GW (G0W0 from HSE06) predicts that BiSbTe$_{2}$O$_{7}$ (C2) has a calculated band-gap energy of 4.31 eV.
DFT-r2SCAN gives a Ni$_{Mn}$ center in Mn$_{3}$Co$_{8}$Si$_{5}$ (Pm$\bar{3}$m) (1 of 6 replaced) (remark: doubtful: the average over energy may be far from the value at the Fermi level itself, and can even change the other way) a spin polarisation in the vicinity of the Fermi level of 68.96 %.
HISS predicts that a v$_{Zn}$ (q = 0) center in ZnPVO$_{5}$ (C2/c) (32-atom simulation cell) has a calculated energy gap between occupied and unoccupied states of 1.139 eV, a net μ$_{spin}$ per cell of 6 Bohr magnetons and a maximum local spin moment of 1.317 Bohr magnetons.
TASK predicts that the (11$\bar{2}$0) surface plane of ordered Ca$_{2}$AgIn$_{0.5}$Ga$_{0.5}$ (R$\bar{3}$m) (film 13.0 angstroms in thickness) has a density of electronic states g(E) within roughly 0.2 eV on either side of the Fermi level of 0.504 states/eV per atom.
DFT-r2SCAN gives TaNb$_{2}$Mo$_{9}$ (Immm) an average distance between Ta and its 8 nearest neighbours of 2.759 Å.
DFT-r2SCAN predicts that Y$_{3}$Rh$_{2}$ZnAu$_{2}$ (Ama2) has an average distance between Zn and its 10 nearest neighbours of 2.999 Å.
DFT-PBEsol predicts that a Cr$_{Ti}$ center in Heusler TiCo$_{2}$Al (Fm$\bar{3}$m) (1 of 8 replaced) has a density of electronic states g(E) within roughly 0.4 eV on either side of the Fermi level of 0.583 states/eV per atom, a spin polarisation in the vicinity of the Fermi level of 47.33 %, a net μ$_{spin}$ per cell of 9.888 Bohr magnetons and a maximum local spin moment of 1.967 Bohr magnetons.
DFT-HSE06 gives a (100) film of SrMgPd (about 8 Å thick, with Au for the outermost Pd) a calculated band-gap energy of 0.00 eV.
OFR2 gives Ba2Ir3AgSn4 (C222) a density of electronic states g(E) within roughly 0.4 eV on either side of the Fermi level of 0.685 states/eV per atom.
TASK gives the (100) surface plane of FrAuSe (Cmcm) (film 14.6 angstroms in thickness) an electron affinity of 0.93 eV.
r2SCAN+SOC predicts that the (100) surface plane of SrPtGa$_{3}$ (Cmcm) (film 6.3 angstroms in thickness) has a vacuum work function of 4.02 eV.
DFT-r2SCAN predicts that a S$_{Sn}$ (q = 0) center in Pb$_{3}$SnSSe$_{3}$ (Amm2) (32-atom simulation cell) has an average displacement of first-nearest-neighbor atoms away from the defect site of 0.048 Å and a maximum host-atom displacement Δr$_{max}$ of 0.364 Å.
PBEsol+U gives Cr substituting for Sc in delafossite ScCuO2 (R-3m) (1 in 7) a calculated maximum bandgap in the neighbourhood of the Fermi energy of 2.811 eV and a calculated energy gap between occupied and unoccupied states of 2.811 eV. In experiments on undoped ScCuO2 (3-layer polytype, R-3m), the optical gap is 3.88 eV (powder, UV-vis absorption spectra).
BEEF-vdW predicts that a Pb$_{Sb}$ center in Sc$_{4}$CSb$_{2}$ (I4/mmm) (1 of 10 replaced) (remark: doubtful: it includes the strain energy of another functional's geometry) has a ΔE$_{sub}$ of 0.89 eV.
DFT (LDA) gives a neutral Ba-on-Y antisite in BaYMn4P4 (P4/mmm) (40-atom cell) a density of electronic states g(E) within roughly 0.4 eV on either side of the Fermi level of 0.755 states/eV per atom, a spin polarisation in the vicinity of the Fermi level of -19.88 %, a net μ$_{spin}$ per cell of 24.26 Bohr magnetons and a maximum local spin moment of 1.603 Bohr magnetons.
SevenNet-0 (machine-learned potential) predicts that P substituting for Se (next to 3 Mo) in TiMo3Se6Te2 (Imm2) (1 in 12) (remark: doubtful: it includes the strain energy of another functional's geometry) has a ΔE$_{sub}$ of 0.69 eV.